DFT results

crystal & symmetry & case & experiment & functional & remark & result \\
\hline
cerium ruthenium aluminum carbide (Ce$_{2}$Ru$_{2}$Al$_{2}$C) & C2/m & uniaxially strained by -1% along [100] & - & HSEsol & - & near-Fermi-level density of states (DOS, window half-width ≈ 0.2 eV) 0.458 states/eV per atom; near-E$_{F}$ spin polarization 0.44 %; maximum spin magnetic moment on a single atom 0.940 μ_B \\
Y-Tl compound Y$_{3}$Tl & Pm$\bar{3}$m & -1.5% (111) biaxial strain & - & HSE06 & - & near-Fermi-level density of states (DOS, window half-width ≈ 0.2 eV) 1.298 states/eV per atom; mean Fermi velocity ⟨v$_{F}$⟩ 2.616 10⁵ m/s; strain energy per atom 3.862 meV atom⁻¹; avg. in-plane stress (+ = tension) -1.359 GPa \\
SnTiF6 & Fm-3m & - & - & MGGAC & - & direction-averaged hole mass m$_{h}$ (harmonic mean) 0.695 m₀; median ħω of optical transitions 6.469 eV \\
BaSrPbRuO6 & F-43m & - & - & PBEsol & not the ground state & enthalpy of formation -1.80 eV/atom \\
niobium tungsten selenide (NbW$_{3}$Se$_{8}$) & Imm2 & - & - & rev-vdW-DF2 & - & calculated band gap 0.00 eV \\
ordered W$_{0.5}$Mo$_{2.5}$Al & P$\bar{4}$m2 & - & - & BEEF-vdW & doubtful: it includes the strain energy of another functional's geometry & enthalpy of formation -0.21 eV/atom \\
Nb8CuNi3 & C2/m & - & - & HSE06 & - & enthalpy of formation -0.04 eV/atom \\
ordered Sc$_{3}$Te$_{0.5}$Se$_{0.5}$ & Amm2 & +1% (001) biaxial strain & - & PBEsol & doubtful: the average over energy may be far from the value at the Fermi level itself, and can even change the other way & near-Fermi-level density of states (DOS, window half-width ≈ 0.2 eV) 1.164 states/eV per atom \\
V-Pd compound VPd$_{3}$ & Pm$\bar{3}$m & -0.5% (001) biaxial strain & - & r2SCAN-L & doubtful & mean Fermi velocity ⟨v$_{F}$⟩ 2.498 10⁵ m/s \\
Mg2Ta2O7 & C2/m & -1% uniaxial strain along [100] & - & r²SCAN & - & absorption edge at α = 10 μm⁻¹ 5.075 eV; reflectivity R(λ = 589 nm) 10.18 %; refractive index at 589 nm 1.937; k (589 nm) 0.000; refractive index at 193 nm 2.256; k (193 nm) 0.532 \\
Be6CdHgSe8 & F-43m & - & - & PBEsol & - & refractive index at 193 nm 2.386; k (193 nm) 2.535; orientationally averaged refractive index in the long-wavelength limit 2.657; refractive index difference n$_{e}$ − n$_{o}$ 0.000 \\
Ta-Nb-W-Ru compound TaNb$_{2}$W$_{4}$Ru & R$\bar{3}$m & - & - & r²SCAN & - & crystal density 15.30 g/cc; mean distance to the closest neighbouring atom 2.686 Å; lattice parameter a 4.535 Å; c 22.00 Å; ⟨d$_{NN}$⟩ (Ru site, 8-fold coordination) 2.747 Å \\
Pd-Au-In compound Pd$_{12}$AuIn$_{3}$ & P4/mmm & - & - & r²SCAN & - & near-Fermi-level density of states (DOS, window half-width ≈ 0.4 eV) 0.732 states/eV per atom \\
scandium oxide & P6$_{3}$/mmc & - & Sc2O3 (Ia-3): shear modulus 90.5 GPa (on a polycrystal), Young's modulus 229 GPa (powder, sonic resonance) & PBEsol & - & Hill-averaged shear modulus G$_{H}$ 69.42 GPa; E$_{Hill}$ 183.8 GPa; elastic stiffness constant C$_{11}$ 285.2 GPa; elastic stiffness constant C$_{12}$ 179.1 GPa; elastic stiffness constant C$_{13}$ 103.4 GPa \\
EuMg2La & Fm-3m & - & - & PBEsol & - & magnetic moment 1.85 μB per atom \\
Cu-Zn-Sn compound Cu$_{12}$Zn$_{3}$Sn & P4/mmm & - & - & PBEsol & - & enthalpy of formation -0.04 eV/atom \\
Ti-Al compound TiAl$_{2}$ & Cmmm & +0.75% (100) biaxial strain & - & PBEsol+DMFT & - & largest local d moment surviving at long times in the paramagnet 0.121 μ_B; largest instantaneous d-electron local moment 1.650 μ_B; m*/m$_{band}$ 1.154 \\
Rh5GaAs & P4/mmm & - & - & rVV10 & - & volume per atom 15.4 A^3/atom \\
Au-Cu-Ag compound AuCu$_{2}$Ag & I$\bar{4}$m2 & - & - & LDA & - & near-Fermi-level density of states (DOS, window half-width ≈ 0.2 eV) 0.280 states/eV per atom; mean Fermi velocity ⟨v$_{F}$⟩ 11.41 10⁵ m/s \\
ordered Sc$_{0.6}$In$_{0.4}$N & Immm & - & - & r²SCAN & - & wavenumber of the lowest-lying optical phonon at the Brillouin zone centre (negative if imaginary) 112.1 cm-1; mean clamped-ion dielectric constant 8.610; orientationally averaged refractive index in the long-wavelength limit 2.934 \\
Pd-Ag-Bi compound Pd$_{5}$Ag$_{2}$Bi & I4/mmm & - & - & PET-MAD-S 1.6 (machine-learned potential) & - & elastic stiffness constant C$_{44}$ 63.05 GPa; ν$_{H}$ 0.348; polycrystalline longitudinal elastic wave velocity v$_{l}$ 3.952 km s⁻¹; shear sound speed (polycrystalline) 1.909 km s⁻¹; elastic Debye temperature θ$_{D}$ 249.9 K \\
Fe-Co-Ni compound FeCoNi & Pnma & - & - & r²SCAN & - & enthalpy of formation 0.00 eV/atom \\
NiZrGeAs & P4/nmm & shear strain of +1.5% between the [110] and [001] directions & - & PBEsol & - & mean distance to the closest neighbouring atom 2.528 Å; d$_{min}$(Ge–first shell) 2.623 Å; maximum first-shell Ge–neighbour separation r$_{max}$ 2.881 Å \\
lithium magnesium iron oxide (LiMgFeO$_{3}$) & Imm2 & uniaxially strained by -0.75% along [001] & - & PBEsol & doubtful: it relaxed to a cell whose proportions differ from the given one's by over 8% & volume per atom 8.9 A^3/atom \\
Ta-Nb-W-Mo compound TaNb$_{2}$W$_{4}$Mo & R$\bar{3}$m & - & - & MACE-MPA-0 (machine-learned potential) & - & enthalpy of formation -0.06 eV/atom \\
Pb$_{4}$SbAsBr$_{2}$ & I$\bar{4}$m2 & +3% (001) biaxial strain & - & PET-OMAD-S (machine-learned potential) & - & volume per atom 32.8 A^3/atom \\
Cs2CoH4 & I4/mmm & - & - & PBEsol & - & maximum spin magnetic moment on a single atom 0.969 μ_B \\
W-Ru-Co compound W$_{2}$Ru$_{7}$Co$_{3}$ & Pm & - & - & PBEsol & - & magnetic moment 0.03 μB per atom \\
thionyl chloride & P2$_{1}$/m & - & - & r2SCAN+D4 & - & calculated band gap 3.67 eV \\
NpSeO$_{5}$ & - & isolated sheet & - & HISS & - & E$_{vac}$ − E$_{CBM}$ 4.06 eV \\
hafnium palladium silicide (Hf$_{3}$PdSi$_{3}$) & C2/m & - & - & r²SCAN & - & volume per atom 16.7 A^3/atom \\
Mg3LaSc2 & P4/mmm & - & - & SevenNet-l3i5 (machine-learned potential) & doubtful: it relaxed to a cell whose proportions differ from the given one's by over 8% & wavenumber of the lowest-lying optical phonon at the Brillouin zone centre (negative if imaginary) 67.92 cm-1 \\